We ran r²SCAN+D4 on tetragonal AuGaS₂ (I4̄2d, tetragonal) and found that its volume per atom is 20.9 Å³ per atom.
We ran HSE06 on orthorhombic InBiO₄ (Cmmm, orthorhombic) (+0.75% (001) biaxial strain) and found that its volume per atom is 13.3 Å³ per atom.
When tetragonal Al₄AsSe₃ (I4/mmm, tetragonal) is calculated with SevenNet-0 (machine-learned potential), the volume per atom is 18.6 Å³ per atom.
When trigonal CsPbTlCl₆ (P312, trigonal) is calculated with PBEsol, the volume per atom is 37.0 Å³ per atom.
When trigonal HfZrS₂Te₂ (P3̄m1, trigonal) is calculated with r²SCAN+rVV10, the volume per atom is 26.4 Å³ per atom.
When 3R-MoSSe (at p = 6 GPa) is calculated with rev-vdW-DF2, the volume per atom is 17.4 Å³ per atom.
We ran PET-OMat-S (machine-learned potential) on orthorhombic In₄N₃As (Pmm2, orthorhombic) and found that its volume per atom is 18.8 Å³ per atom.
We ran r²SCAN+D3(BJ) on rhombohedral In₃Te₄ (R3̄m, rhombohedral) (uniaxially strained by +1.5% along [11̄00]) and found that its volume per atom is 31.2 Å³ per atom.
When cubic HfRuIrAl (F4̄3m, cubic) (uniaxially strained by -1% along [111]) is calculated with HSEsol, the volume per atom is 14.7 Å³ per atom.
We ran optPBE-vdW on cubic Mg₂NiAu (Fm3̄m, cubic) and found that its volume per atom is 16.1 Å³ per atom.
When Ba2MgIn3 (Cm) (-1.5% biaxial strain in the (001) plane) is calculated with PBEsol, the volume per atom is 31.0 Å³ per atom.
We ran HSE06+D3 on cubic sulphur hexafluoride (Im3̄m, cubic) (at p = 8 GPa) and found that its volume per atom is 10.8 Å³ per atom. Measurements on SF6 (C2/m) at ambient pressure find a volume of 12.64 Å³/atom (diffraction).
When cubic ordered Mg₀.₂₅Hg₀.₇₅Te (P4̄3m, cubic) is calculated with LDA, the volume per atom is 33.3 Å³ per atom.
When tetragonal AuIn₄AlSe₈ (P4̄2m, tetragonal) is calculated with PBEsol, the volume per atom is 27.1 Å³ per atom.
We ran CHGNet 0.3.0 (machine-learned potential) on AlN (F-43m) (-2% uniaxial strain along [110]) and found that its volume per atom is 10.6 Å³ per atom. Experiment gives unstrained AlN (P63mc) a volume of 10.43 Å³/atom (diffraction).
When tetragonal platinum monogermanide (P4/nmm, tetragonal) is calculated with BLYP, the volume per atom is 18.0 Å³ per atom. When PtGe (Pnma) is measured, the volume is 16.14 Å³/atom (diffraction).
When tetragonal LuMo₅ (P4/mmm, tetragonal) (uniaxially strained by +1% along [100]) is calculated with HSE06, the volume per atom is 16.9 Å³ per atom.
When tetragonal CsAgMgTe₂ (I4̄m2, tetragonal) (uniaxially strained by +1.5% along [100]) is calculated with PBEsol, the volume per atom is 32.4 Å³ per atom.
We ran LDA on cubic Ba₃MgGe₂ (Pn3̄m, cubic) and found that its volume per atom is 36.2 Å³ per atom.
When GaAlB3N5 (R3m) (at 5 GPa) is calculated with LDA, the volume per atom is 7.5 Å³ per atom.
We ran r2SCAN on orthorhombic CsRbPdF₄ (Pmmm, orthorhombic) and found that its volume per atom is 22.7 Å³ per atom.
When Rb2NaLiS2 (P-4m2) is calculated with r²SCAN-L, the volume per atom is 25.4 Å³ per atom.
We ran r²SCAN+rVV10 on orthorhombic Mg₃Hf₃Ir₃In₂Ga (Imm2, orthorhombic) and found that its volume per atom is 17.0 Å³ per atom.
We ran HSE06 on cubic LuNi₄Au (F4̄3m, cubic) and found that its volume per atom is 13.5 Å³ per atom.